wurtzite GaN in P63mc by DFT-LDA -> formation energy -0.81 eV atom⁻¹; vs expt.: formation enthalpy -37.7 kcal/mol, or -0.817 eV/atom (standard heat of formation extracted from N2 equilibrium pressure curve, equilibrium N2 pressure)
CInZr2 MAX phase, -1% (0001) biaxial strain by DFT (PBEsol) -> energy difference ΔE with respect to the unstrained lattice 3.496 meV per atom, average in-plane stress (tensile positive) -3.067 GPa
AsIn3P2 in #156 by DFT (PBE) (remark: without LO-TO splitting) -> highest phonon wavenumber at q = 0 (without LO–TO splitting) 307 cm-1
ordered PbZr0.5Ti0.5O3 in #123 by DFT (PBE) -> hole eff. mass (directional harmonic avg.) 0.405 m_e
CuNi3 in #65 by DFT (PBEsol) -> density of states N(E) averaged over approximately EF ± 0.2 eV 1.325 states/eV per atom, mean magnitude of the group velocity on the Fermi surface 2.640 10⁵ m/s, spin polarisation in the vicinity of the Fermi level -66.69 %, largest atomic spin magnetic moment 0.621 μB
Ta2VNbO10 in Amm2, at 10 GPa by PBE0 -> calculated minimum vertical band gap 4.184 eV
ordered Sn0.5Ge0.5Pb6 in #160 by PET-OMat-S (machine-learned potential) -> V/N 41.5 A^3/atom
N2Sr2Zn in #139, using the Ca2ZnN2 cell parameters by DFT (PBEsol) -> mean nearest-neighbour distance 2.066 Å, average of the 5 shortest interatomic distances from the Sr site 2.510 Å
NbO4Ti in #51, -2.25% [010] uniaxial strain by DFT (PBEsol) (remark: doubtful: the average over energy may be far from the value at the Fermi level itself, and can even change the other way) -> density of states N(E) averaged over approximately EF ± 0.4 eV 0.606 states/eV per atom
ordered SrHf0.5Ti0.5O3 in #123 by DFT (PBE) -> V/N 13.2 A^3/atom
TiTaRuCu in P4mm by DFT (PBEsol) (remark: without LO-TO splitting) -> highest phonon wavenumber at q = 0 (without LO–TO splitting) 275 cm-1
dhcp Al in P63/mmc by DFT (PBE) -> density of states N(E) averaged over approximately EF ± 0.2 eV 0.411 states/eV per atom
BaBr5ClCs2Sn in #38 by PBE+D3 (remark: doubtful) -> effective mass of electrons 0.30 m_e
MgCd2S3 in P63mc, +1% biaxial strain in the (10-10) plane by PET-MAD-S 1.6 (machine-learned potential) -> energy difference ΔE with respect to the unstrained lattice 1.265 meV per atom, average in-plane stress (tensile positive) 0.801 GPa
ordered InSb0.75As0.25 in #215 by AM05 -> formation energy -0.13 eV atom⁻¹
shandite Ni3Pb2S2, +1% (0001) biaxial strain by vdW-DF2 -> V/N 20.7 A^3/atom; vs expt.: unstrained Ni3Pb2S2 (R-3m): volume 17.51 Å³/atom (diffraction)
Li3S4Sb in #217 by AM05 -> effective mass of electrons 1.04 m_e
IK3S in #146 by PET-MAD-S 1.6 (machine-learned potential) (remark: without LO-TO splitting) -> highest phonon wavenumber at q = 0 (without LO–TO splitting) 221 cm-1
Hf3S6Se2Ta, two-dimensional (2D) nanosheet, biaxially strained in plane by +6% by DFT (PBE) -> work function Φ 5.23 eV
ordered Ta0.5Nb0.5O2 in #113 by DFT (PBE) -> density of states N(E) averaged over approximately EF ± 0.4 eV 0.439 states/eV per atom
hexagonal diamond Si in #194 by GFN1-xTB (tight binding) -> total-energy difference E − E_I-43m -104.1 meV per atom
TiSe2O6 in P21/c, -3% biaxial strain in the (100) plane by DFT (PBE) -> calculated band gap Eg 2.52 eV
O4SiZr in #5 by DFT (PBE) -> formation energy -2.97 eV atom⁻¹; vs expt.: O4SiZr (zircon, I41/amd): formation enthalpy -2033.4 kJ/mol
Ag2In in #194 by MACE-MPA-0 (machine-learned potential) -> V/N 19.8 A^3/atom
Ni3PtSi4 in #6, +1.12% [100]/[010] shear strain by rVV10 -> density of states N(E) averaged over approximately EF ± 0.2 eV 0.325 states/eV per atom, energy difference ΔE with respect to the unstrained lattice 0.495 meV per atom, shearing stress 1.067 GPa
NbNiSi4V2 in #25 by DFT (PBE) -> calculated band gap Eg 0.00 eV
CGeSn2 in #186, +2% equibiaxial strain in (0001), other strain components zero by MACE-MPA-0 (machine-learned potential) -> energy difference ΔE with respect to the unstrained lattice 7.386 meV per atom, average in-plane stress (tensile positive) 2.519 GPa
CaF2-type CoSi2, +4.5% [001]/[110] shear strain by optB86b-vdW -> calculated band gap Eg 0.00 eV
B2 AuLi by PBE+D3(BJ) -> density of states N(E) averaged over approximately EF ± 0.2 eV 0.265 states/eV per atom
MnPtSb in #216 by DFT (PBEsol) -> lowest Γ-point phonon frequency excluding acoustic modes (imaginary reported as negative) 170.8 cm-1
ordered Hf0.5Ti0.5SeTe, two-dimensional (2D) nanosheet, ε = +1.5% along the shortest lattice translation, zero transverse strain by SevenNet-l3i5 (machine-learned potential) -> energy difference ΔE with respect to the unstrained lattice 1.211 meV per atom, 2D uniaxial stress σ (positive in tension) 0.614 N/m
Cl5KPb2 in #140, pressure: 3 GPa by DFT (PBEsol) -> V/N 23.9 A^3/atom; vs expt.: Cl5KPb2 (P21/c) at ambient pressure: volume 27.44 Å³/atom (diffraction)